DFT results

PBEsol run on Mn3Si (space group No. 223) finished: density of states within about 0.2 eV of the Fermi energy = 1.387 states/eV per atom, spin polarisation in the vicinity of the Fermi level = 32.51 %, elastic stiffness constant C11 = 449.6 GPa, elastic stiffness constant C44 = 99.31 GPa, largest on-site spin moment = 0.535 μB; vs expt.: Mn3Si (Fm-3m): ordered moment 1.72 μB (single crystal, for Mn, single-crystal neutron diffraction)
HSE06 run on stannite Cu2HgSiTe4 (space group No. 121), -2% uniaxial strain along [100] finished: cell length c = 12.01 Å, theoretical density = 6.411 g/cc, mean NN distance = 2.587 Å, min. Cu–1NN distance = 2.586 Å, d_max from Cu to its first coordination shell = 2.589 Å, mean transverse normal strain = 0.739 %; vs expt.: unstrained Cu2HgSiTe4 (stannite, I-42m): a = 6.092, c = 11.831 Å (300 K), density 6.551 g/cm³ (300 K, X-ray)
PBEsol run on CoZn (space group No. 123) finished: density of states within about 0.2 eV of the Fermi energy = 1.542 states/eV per atom, average Fermi velocity = 2.332 10⁵ m/s, spin polarisation in the vicinity of the Fermi level = -78.92 %, largest on-site spin moment = 1.140 μB
PET-OMat-S (machine-learned potential) run on TaWSi3C5 (space group No. 156) finished: wavenumber of the lowest-lying optical phonon at the Brillouin zone centre (negative if imaginary) = 44.78 cm^-1
r2SCAN run on Fe7Al (space group No. 225) (remark: doubtful) finished: E_form = -0.03 eV/atom
HSE06 run on HfTe5 (space group No. 63), on the lattice of CrTe5 finished: density of states within about 0.4 eV of the Fermi energy = 0.104 states/eV per atom
PET-MAD-S 1.6 (machine-learned potential) run on Tl2Cu2ZrSe4 (space group No. 12), -1% biaxial strain in the (001) plane finished: atomic volume = 23.4 A^3/atom
PBEsol run on TaZnIn2 (space group No. 123) finished: E_form = 0.20 eV/atom